Calculations on tetragonal Cu₂PbGeSe₄ [I4̄] with PBE yield an energy of formation of -0.2 eV per atom. With PBE, we obtain for LiCuMn4S8 [F-43m] a density of states within about 0.4 eV of the Fermi level of 0.461 states/eV per atom, a spin polarisation near the Fermi level of -72.40 % and a largest spin moment on one atom of 2.462 μB. With PBEsol, we obtain for orthorhombic ordered CrZr₀.₅Ti₀.₅N₂ [Pmm2] (+1.5% uniaxial strain along [010]) a density of states within about 0.2 eV of the Fermi level of 0.273 states/eV per atom, a spin polarisation near the Fermi level of -47.56 %, a largest spin moment on one atom of 2.282 μB, an energy relative to the unstrained cell of 3.201 meV/atom and a uniaxial stress, positive in tension of 7.165 GPa. With PBEsol, we obtain for monoclinic MgPdTe₄ [P2₁/c] (+1% biaxial strain in the (010) plane, other dimensions held) a density of states within about 0.4 eV of the Fermi level of 0.456 states/eV per atom, an energy relative to the unstrained cell of 1.807 meV/atom and a mean in-plane stress, positive in tension of 1.099 GPa. With MACE-MPA-0 (machine-learned potential), we obtain for tetragonal BaAl₂ZrO₆ [P4/mmm] a bulk modulus of 175 GPa. With AM05, we obtain for trigonal MnCoAsCl [P3m1] (at 4 GPa) a density of states within about 0.2 eV of the Fermi level of 0.712 states/eV per atom, a mean Fermi velocity of 2.283 10⁵ m/s, a spin polarisation near the Fermi level of -18.04 % and a largest spin moment on one atom of 2.689 μB. Experimentally, AgF (Fm-3m) has a volume of 14.89 Å³/atom (diffraction). Calculations on B1 silver fluoride with PBE+D3 yield a volume of 16 Å³ per atom. Calculations on tetragonal Li₆ZnO₄ [P4₂/nmc] with PBE yield an energy of formation of -1.8 eV per atom. With PBE, we obtain for orthorhombic tantalum pentoxide [Cmmm] (-2.4% uniaxial strain along [001]) a longest distance from O to its first shell of neighbours of 2.241 Å and a mean transverse strain of 0.189 %. Calculations on cubic ordered Si₀.₁₂₅Ge₀.₈₇₅ [P4̄3m] (-1% biaxial strain in the (110) plane) with PBEsol (remark: without LO-TO splitting) yield a top optical phonon of 391 cm⁻¹. Calculations on orthorhombic NiCuZn₂ [Pmmm] (+1.2% biaxial strain in the (010) plane) with PBEsol yield a density of states within about 0.2 eV of the Fermi level of 0.411 states/eV per atom and a mean Fermi velocity of 6.624 10⁵ m/s. Calculations on orthorhombic ordered Sr₃Si₀.₅Ge₀.₅O [Pmma] with SevenNet-0 (machine-learned potential) yield a volume of 26 Å³ per atom.